Computed values

[PET-OMat-S (machine-learned potential)] CuAsSe [Pbcn, no. 60]: average volume per atom = 22.0 Å^3/atom; vs experiment: volume 21.29 Å³/atom (diffraction)
[LDA] Ti2Nb2WRu3 [I4mm, no. 107]: D(E) averaged from about 0.4 eV below to about 0.4 eV above EF = 0.644 states/eV per atom
[optPBE-vdW] BaHfNb2O8 [P-3m1] (remark: doubtful): harmonic average of the effective mass of holes over crystal directions = 2.975 m_0
[SCAN] K2ZnCl2Br2 [I4/mmm, no. 139]: average volume per atom = 27.9 Å^3/atom
[LDA] TaVCo3Cu [R3m]: D(E) averaged from about 0.2 eV below to about 0.2 eV above EF = 1.302 states/eV per atom
[LDA] Cu2Ge [Pnma, no. 62]: ΔEf = 0.05 eV per atom
[r2SCAN] BaCa2Cu2Si2 [R-3m, no. 166]: mass density = 3.556 g/cm^3, nearest-neighbor distance averaged over all atoms = 2.735 Å, cell parameter a = 4.177 Å, lattice parameter c = 37.16 Å, average Si-site bond length (3 nearest neighbors) = 2.411 Å
[HSE06+D3] P2Se3S [Cm] (remark: doubtful: the result may have an error that comes from the set-up or the analysis): average distance from the P site to its first coordination shell = 2.416 Å
[EAM (force field)] Pd2PtNi3 [R-3m, no. 166] (remark: without LO-TO splitting): highest Γ-point phonon frequency = 269 cm⁻¹
[SevenNet-l3i5 (machine-learned potential)] Mg3WNi12 [P4/mmm, no. 123]: elastic stiffness coefficient c44 = 82.77 GPa, Voigt-Reuss-Hill Poisson ratio ν_VRH = 0.329, isotropic aggregate VP = 5.349 km s⁻¹, polycrystalline shear wave velocity = 2.702 km s⁻¹, Debye temperature from elastic wave velocities = 394.0 K
[r2SCAN+rVV10] CrCu5 [Cmmm, no. 65], in the CrNi5 lattice: D(E) averaged from about 0.2 eV below to about 0.2 eV above EF = 0.402 states/eV per atom, near-EF spin polarization = 3.47 %, largest atomic spin magnetic moment = 3.353 Bohr magnetons
[LDA] HgPbSe [P4/nmm, no. 129] (remark: doubtful: it includes the strain energy of another functional's geometry): ΔEf = -0.30 eV per atom
[HSE06] gallium dibromide [C2/m, no. 12], at a pressure of 3 GPa: theoretical energy band gap = 3.40 eV
[PET-OMat-S+D3(BJ) (machine-learned potential)] Cd8SeTe7 [Pmm2, no. 25]: ΔEf = -0.37 eV per atom
[PBEsol] Ag2FeSnS4 [Fmm2, no. 42]: maximum first-shell Fe–neighbour separation r_max = 2.249 Å
[r2SCAN] Ca4Ag3Ge [R-3m, no. 166]: average volume per atom = 24.6 Å^3/atom
[PET-OMAD-S (machine-learned potential)] Y2GaAlN4 [C2/m, no. 12], uniaxially strained by +0.5% along [010]: E_strain = 0.113 meV atom⁻¹, applied uniaxial stress (σ > 0 for tension) = 0.644 GPa
[PET-OMat-S (machine-learned potential)] platinum manganese [Pmma, no. 51] (remark: doubtful: it relaxed to a cell whose proportions differ from the given one's by over 8%): average volume per atom = 15.2 Å^3/atom; vs experiment: MnPt (P4/mmm): volume 14.66 Å³/atom (diffraction)
[HSE06] Ti6Co5Ir [Immm], +1% uniaxial strain along [010]: theoretical energy band gap = 0.00 eV
[HSE06+D3(BJ)] Ti2SnSe6 [P-31m, no. 162], at a pressure of 0.5 GPa: D(E) averaged from about 0.2 eV below to about 0.2 eV above EF = 0.052 states/eV per atom
[LDA] zinc silicate [I-42d, no. 122], under uniaxial strain of -3% in the [001] direction, other dimensions fixed: electron effective mass m* = 0.34 m_0
[HSE06+BSE] Ge2N2O [Cmc21, no. 36], uniaxially strained by +0.75% along [100]: refractive index at 589 nm including excitonic effects = 2.086; vs experiment: Ge2N2O (phase not stated): refractive index 1.8 (film, GeO2 layer nitrided by long ammonia anneal)
[MS2] manganese carbodiimide [P63/mmc, no. 194] (remark: not the ground state): largest atomic spin magnetic moment = 4.486 Bohr magnetons
[r2SCAN] Nb8Ni3Ru [C2/m]: D(E) averaged from about 0.4 eV below to about 0.4 eV above EF = 0.950 states/eV per atom, modulus of rigidity (Hill average) = 44.89 GPa, VRH Young's modulus = 125.1 GPa, Voigt-Reuss-Hill Poisson ratio ν_VRH = 0.394, isotropic aggregate VP = 5.340 km s⁻¹, polycrystalline shear wave velocity = 2.238 km s⁻¹